Computed values

According to MACE-MPA-0 (a learned potential that was trained on PBE), at its own relaxed structure and not DFT's, Cr3B4 [#71] has an atomic volume of 8 A^3/atom. In experiments on Cr3B4 (Immm), the volume is 8.20 Å³/atom (diffraction). At the HSEsol level, tetragonal potassium superoxide shows an atomic volume of 17 A^3/atom. Measurements on it find a volume of 18.16 Å³/atom (diffraction). At the DFT-r2SCAN level, calcium iodide [#164] shows an atomic volume of 43 A^3/atom. At the r²SCAN+D4 level, β-beryllium iodide shows an atomic volume of 34 A^3/atom. In the lab, BeI2 (I41/acd) shows a volume of 33.01 Å³/atom (diffraction). According to r²SCAN+D3, ZnCr2O4 [Fd-3m] has an atomic volume of 10 A^3/atom. As measured, ZnCr2O4 (Fd-3m) has a volume of 10.32 Å³/atom (298 K, diffraction). According to rev-vdW-DF2, sylvanite (AuAgTe4) has an atomic volume of 28 A^3/atom. In experiments on AuAgTe4 (P2/c), the volume is 27.81 Å³/atom (diffraction). At the PBE0 level, alpha-potassium bifluoride shows an atomic volume of 14 A^3/atom. Measurements on it find a volume of 13.68 Å³/atom (diffraction). According to revPBE+D3, 1T-ZrS2 [P-3m1] has an atomic volume of 21 A^3/atom. According to B3LYP, carbon [#227] has an atomic volume of 6 A^3/atom. Experiment gives it a volume of 5.67 Å³/atom (283 K, diffraction). At the OFR2 level, IrSb3 [Im-3] shows an atomic volume of 25 A^3/atom. In experiments on IrSb3 (Im-3), the volume is 24.76 Å³/atom (diffraction). At the DFT-PBEsol level, Ti2AlN [P63/mmc] shows an atomic volume of 13 A^3/atom. According to revPBE, manganese bismuth telluride [#166] (remark: it relaxed far from the starting structure) has an atomic volume of 41 A^3/atom. As measured, it has a volume of 31.69 Å³/atom (diffraction).